DFT results

| Crystal | Case | Method | Volume [Å^3/atom] | observed |
|---|---|---|---|---|
| InSb-I | [110] axis strained uniaxially by -1% | PET-OMAD-S+D3(BJ) (machine-learned potential) | 33.2 | unstrained InSb (F-43m): volume 33.85 Å³/atom (diffraction) |